First-principles data

In the lab, BaBr2·2H2O (C2/c) shows a formation enthalpy of -1366.1 kJ/mol for BaBr2(H2O)2 (298 K). Calculations on BaBr$_2$·2H$_2$O (C2/c) with r2SCAN yield a formation energy of -1.57 eV/atom.
Experiment gives MnMoO4 (C2/m) a formation enthalpy of -1190 kJ/mol (298 K, thermochemical tables). Calculations on wolframite-type MnMoO$_4$ with r2SCAN yield a formation energy of -2.16 eV/atom.
Calculations on Mn$_2$Ni$_3$Sb$_2$ (I-42d) with r2SCAN yield a formation energy of -0.27 eV/atom.
Calculations on CrRuP (P-62m) with PBE yield a formation energy of -0.46 eV/atom.
In the lab, LiNiO2 (R-3m) shows a formation enthalpy of -593.2 kJ/mol (powder, 298 K, high-temperature oxide melt drop solution calorimetry). With r2SCAN, we obtain for LiNiO2 (P2/c) a formation energy of -1.55 eV/atom.
With r2SCAN, we obtain for Na$_3$Bi$_3$O$_8$ (C2/m) a formation energy of -1.28 eV/atom.
Calculations on TiCrAs2 (P-3m1) with PBEsol yield a formation energy of -0.56 eV/atom.
In experiments on WTe2 (Pmn21), the formation enthalpy is -38 kJ/mol, or -0.131 eV/atom (single crystal, 298.15 K, fluorine combustion calorimetry). Calculations on WTe$_2$ (R3m) with r2SCAN+D4 yield a formation energy of -0.08 eV/atom.
Calculations on PtAuF6 (C2/m) with r2SCAN yield a formation energy of -1.25 eV/atom.
With r2SCAN, we obtain for Y2PtSn (I41md) (no spin) a formation energy of -1.06 eV/atom.
Calculations on Sr$_2$Pd$_3$O$_8$ (R-3m) with PBE yield a formation energy of -1.23 eV/atom.
Calculations on Cu$_3$ScS$_3$ (P-31m) with r2SCAN yield a formation energy of -0.94 eV/atom.